orthorhombic dicalcium silicide in No. 62, -2% [010] uniaxial strain
functional: DFT-r2SCAN
volume: 27.4 Å³ per atom

Ba2SnTiSe6 in No. 25
functional: DFT-r2SCAN
density of states within about 0.2 eV of the Fermi level: 0.283 states/eV per atom

Ga4PAs3 in No. 160
functional: LAK
computed smallest direct gap: 1.643 eV
experiment: Ga4PAs3 (alloy, F-43m): band gap 1.72 eV (film, photoluminescence)

BiSbTe3, two-dimensional crystal
functional: DFT-PBEsol
mean distance to the nearest neighbour: 3.034 Å
height between the outermost atoms: 7.422 Å
lattice constant a: 4.281 Å
mean distance from the Te site to its first shell of neighbours: 3.093 Å

zirconium orthosilicate in No. 216, at 1.5 GPa
functional: rigid-ion Morse (force field)
volume: 24.0 Å³ per atom
experiment: ZrSiO4 (I41/amd) at ambient pressure: volume 10.94 Å³/atom (diffraction)

wurtzite ZnO in P63mc, +0.75% biaxial strain in the (0001) plane
functional: DFT (LDA)
computed smallest direct gap: 0.752 eV
experiment: unstrained ZnO (wurtzite, P63mc): band gap 3.2 eV

Fe5CoB6 in No. 38, (100) biaxial strain, ε_∥ = +3.6%, ε_⊥ = 0
functional: PET-OMat-S (machine-learned potential)
energy relative to the unstrained cell: 32.41 meV/atom
mean in-plane stress, positive in tension: 16.56 GPa

Hf2MoTi2N5 in Imm2
functional: DFT (LDA)
remark: doubtful: it includes the strain energy of another functional's geometry
formation energy: -2.03 eV per atom

trimolybdenum silicide in No. 225, in the unit cell of Fe3Si
functional: DFT-r2SCAN
density of states within about 0.2 eV of the Fermi level: 0.470 states/eV per atom
mean Fermi velocity: 6.338 10⁵ m/s

Cr2SeTe in No. 187
functional: MACE-MPA-0 (machine-learned potential)
volume: 21.3 Å³ per atom

Ga8P3As2Sb3 in No. 6, (100)-plane biaxial strain: +2.4%
functional: SevenNet-0 (machine-learned potential)
volume: 25.2 Å³ per atom

Ba2TiPbO6 in No. 123, at 4 GPa
functional: DFT-PBEsol
lattice constant a: 4.113 Å
lattice constant c: 8.175 Å
density: 7.514 g/cm³
mean distance to the nearest neighbour: 2.164 Å
shortest distance from Pb to its first shell of neighbours: 2.056 Å
longest distance from Pb to its first shell of neighbours: 2.186 Å

SnSiGe2 in Fmm2, +1% biaxial strain in the (001) plane
functional: optB88-vdW
density of states within about 0.2 eV of the Fermi level: 0.064 states/eV per atom
energy relative to the unstrained cell: 1.664 meV/atom
mean in-plane stress, positive in tension: 0.899 GPa

magnesium tungsten oxide in No. 63
functional: DFT-PBEsol
formation energy: -2.43 eV per atom
experiment: MgWO4 (P2/c): formation enthalpy -1516 kJ/mol (298 K)

TiNbO4 in No. 119, +4.5% [001] uniaxial strain
functional: DFT-PBEsol
density of states within about 0.2 eV of the Fermi level: 0.608 states/eV per atom
spin polarisation near the Fermi level: 71.22 %
largest spin moment on one atom: 0.451 μB
energy relative to the unstrained cell: 5.247 meV/atom
uniaxial stress, positive in tension: 3.300 GPa

bismuth antimonate in No. 115, at 10 GPa
functional: optB88-vdW
density of states within about 0.2 eV of the Fermi level: 0.225 states/eV per atom